DFT results

compound; symmetry; system; theory; remark; result; experimental value
rock-salt AlN; -; -; revPBE+D3(BJ); -; incompressibility 270 GPa; bulk modulus = 221 GPa (rock-salt, high-pressure phase, zero-pressure value, energy-dispersive XRD)
BC₂N; P222₁; -; HSE06@PBE; -; computed minimum direct band gap 3.359 eV; -
WC-type NbN; P-6m2; -1% biaxial strain in the (0001) plane; optB88-vdW; without LO-TO splitting; highest Γ-point phonon frequency 543 cm-1; -
tetragonal Ruddlesden-Popper Hf₂O₇Sr₃; -; -; r2SCAN+D3(BJ)-ATM+SOC; -; computed bandgap energy 4.3 eV; -
alpha-Sn; Fd-3m; +0.5% biaxial strain in the (111) plane; LDA; -; "density of states N(E) averaged over approximately EF ± 0.2 eV 0.068 states/eV per atom; E(ε) − E(0) 0.391 meV/atom; average of the two in-plane principal stresses (tension taken as positive) 0.407 GPa"; -
AlAsGa₃P₃; R3m; -; PBEsol; -; formation enthalpy -0.4 eV/atom; -
GeO₂Sn; Cmc2₁; -; LDA; doubtful: it includes the strain energy of another functional's geometry; formation enthalpy -1.3 eV/atom; -
GePbSSe; R3m; keeping the PbSnSSe lattice; HSE06; -; computed minimum direct band gap 0.981 eV; -
B₄Co₅Fe₃; Amm2; -; PBE; -; net magnetic moment μ 0.9 μ_B/atom; -
Y2TaNbO8; C2; -; PBEsol; doubtful; CBM effective mass 2.60 mₑ; -
Co₃Pd; C2/m; keeping the Co₃Cu lattice; PBE; -; "density of states N(E) averaged over approximately EF ± 0.2 eV 0.986 states/eV per atom; mean magnitude of the group velocity on the Fermi surface 3.101 10⁵ m/s; spin polarisation near the Fermi level -72.19 %; highest spin moment of any atom 1.765 Bohr magnetons"; -
C₅HfSi₄; P3m1; -; HSE06@PBE; -; computed minimum direct band gap 2.226 eV; -
AsNbPTa; Imm2; (001) in-plane biaxial strain of -3%; MACE-MPA-0 (machine-learned potential); -; "E(ε) − E(0) 38.97 meV/atom; average of the two in-plane principal stresses (tension taken as positive) -12.82 GPa"; -
GeO₈SiZr₂; I-4; -; PET-OMAD-S (machine-learned potential); -; average volume per atom 10 A^3/atom; -
GeTe; -; isolated sheet; LDA; without LO-TO splitting; highest Γ-point phonon frequency 192 cm-1; -
fluorite O₂Zr; -; pressure: 16 GPa; PET-OMAD-S (machine-learned potential); without LO-TO splitting; highest Γ-point phonon frequency 613 cm-1; O2Zr (monoclinic, P21/c) at ambient pressure: highest zone-centre phonon = 753 cm⁻¹ (powder, Raman spectroscopy)
HfO₈Ti₃; Cm; (010) in-plane biaxial strain of -1.2%; GFN1-xTB (tight binding); -; average volume per atom 11 A^3/atom; -
BaCaZr2O6; Pm; -; PBEsol; -; formation enthalpy -3.3 eV/atom; -
C₆NbTa₂Ti₂V; Amm2; -; PBEsol; -; density of states N(E) averaged over approximately EF ± 0.4 eV 0.379 states/eV per atom; -
Ir; -; pressure: 10 GPa; PET-OMAD-S (machine-learned potential); -; average volume per atom 14 A^3/atom; Ir (Fm-3m) at ambient pressure: volume = 14.15 Å³/atom (diffraction)
Cu₂GaMnTe₄; I-4; (001) in-plane biaxial strain of +0.8%; PET-OMat-S (machine-learned potential); -; "E(ε) − E(0) 0.476 meV/atom; average of the two in-plane principal stresses (tension taken as positive) 0.343 GPa"; -
N₂PbSi; P3m1; (0001) in-plane biaxial strain of +1%; r2SCAN+rVV10; -; "hole effective mass mh* harmonically averaged over directions 0.480 mₑ; E(ε) − E(0) 3.348 meV/atom; average of the two in-plane principal stresses (tension taken as positive) 3.459 GPa"; -
AgAl; P-3m1; -; PBEsol; -; "density of states N(E) averaged over approximately EF ± 0.2 eV 0.306 states/eV per atom; isotropically averaged Drude plasma energy 6.720 eV; bare in-plane plasma frequency ωp,ab 6.933 eV; intraband plasma frequency ωp (E ∥ c) 6.270 eV; ρ0λ averaged over transport directions 11.21 10⁻¹⁶ Ω m²; in-plane ρ0 × λ (⊥ c) 10.40 10⁻¹⁶ Ω m²"; -
MnO; R-3m; uniaxially strained by +1% along [11-20]; rigid-ion Morse (force field); -; average volume per atom 11 A^3/atom; unstrained MnO (Fm-3m): volume = 10.96 Å³/atom (diffraction)
orthorhombic La₂O₇Ti₂; Cmc2₁; [010], [100] shear strain component = +2.4%; MACE-MPA-0 (machine-learned potential); -; "E(ε) − E(0) 1.486 meV/atom; stress in shear 1.531 GPa"; -
Sr2CuTeO6; Fm-3m; -; PBE; -; incompressibility 119 GPa; -
Br₄Zr; P2/c; under biaxial strain of +3% in the (001) plane, other dimensions fixed; LDA; -; computed bandgap energy 2.6 eV; -
AlGaP₂Se₈; C2; -; PBEsol; -; "ρ 4.405 g cm⁻³; average nearest-neighbor distance 2.260 Å; cell length a 8.806 Å; b-axis lattice constant 8.313 Å; unit-cell edge length c 8.141 Å; β (conventional cell) 90.11 deg"; -
HfO₇RuSr₃; I4mm; under biaxial strain of +1.6% in the (001) plane, other dimensions fixed; PBE; doubtful; net magnetic moment μ 0.2 μ_B/atom; -
AgSn; Pm-3m; -; r2SCAN; -; average volume per atom 22 A^3/atom; -
A15 Ta3Au; Pm-3n; +3% biaxial strain in the (110) plane; WC; -; density of states N(E) averaged over approximately EF ± 0.2 eV 1.332 states/eV per atom; -
skutterudite FeSb₃; -; keeping the RhSb₃ lattice; optB86b-vdW; -; "density of states N(E) averaged over approximately EF ± 0.4 eV 0.766 states/eV per atom; spin polarisation near the Fermi level -65.77 %; highest spin moment of any atom 1.009 Bohr magnetons"; -